crystal  space group  method  polycrystalline longitudinal elastic wave velocity v_l [km/s]  S-wave velocity of the polycrystalline material [km/s]  Θ_D (elastic) [K]  measured
Cs2Au2ZnHgTe4  C222  DFT-PBEsol  1.843  0.827  84.94  -
Zr6CuIn  Pm-3  PET-MAD-S 1.6 (machine-learned potential)  4.774  2.565  307.5  -
Sc3GaO  Pm-3m  MACE-MPA-0 (machine-learned potential)  6.606  3.830  494.6  -
IrGe  P2_13  PET-MAD-S 1.6 (machine-learned potential)  4.225  1.989  272.2  IrGe (Pnma): Debye temperature = 160 K (polycrystal, calorimetric, T^3 term of normal-state low-temperature heat capacity)
Rb2SnH6  Fm-3m  PET-OMat-S (machine-learned potential)  2.559  1.425  179.5  -
Ni5In  Cmmm  DFT-PBEsol  5.516  2.794  410.1  -
La2NiPtSi2  Pc  DFT-PBEsol  4.466  2.134  260.4  -
HfAuAl  F-43m  PET-OMAD-S (machine-learned potential)  4.470  2.403  293.9  -
Sc4LiCu  Cmmm  DFT-PBEsol  5.418  2.985  365.8  -
MgBeGe2As3P  P1  DFT-PBEsol  5.252  2.938  350.9  -
SrCa3O8  P2  DFT-PBEsol  6.401  3.430  485.1  -
Nb3W5  Im-3m  PET-MAD-S 1.6 (machine-learned potential)  4.439  2.338  304.4  -
Zn7SeS5Te  Cm  DFT-PBEsol  4.909  2.601  315.0  -
InGaAl2SbAs3  Cm  DFT-PBEsol  4.683  2.620  294.8  -
FeWF6  Fm-3m  PET-OMat-S (machine-learned potential)  4.907  2.241  290.5  -
Ba6GeO8  Fm-3m  rigid-ion Morse (force field)  4.422  2.525  306.6  -
MnGa12  Im-3  SevenNet-l3i5 (machine-learned potential)  3.037  1.052  136.7  -
Sr2TiGeO6  Fm-3m  rigid-ion Morse (force field)  7.579  4.290  626.8  -
Mg2ScAu  F-43m  MACE-MPA-0 (machine-learned potential)  4.295  2.292  281.6  -
Zn2CdGe3As6  C2  DFT-PBEsol  4.434  2.398  279.2  -
Y2Rh2In  Immm  DFT-PBEsol  4.460  2.100  256.3  -
NaAuTe  F-43m  PET-MAD-S 1.6 (machine-learned potential)  2.938  1.572  179.0  -
GaSbO4  F-43m  PET-OMAD-S (machine-learned potential)  6.272  2.485  286.6  -
YPt2Cu3  Imm2  DFT-PBEsol  4.394  2.207  295.9  -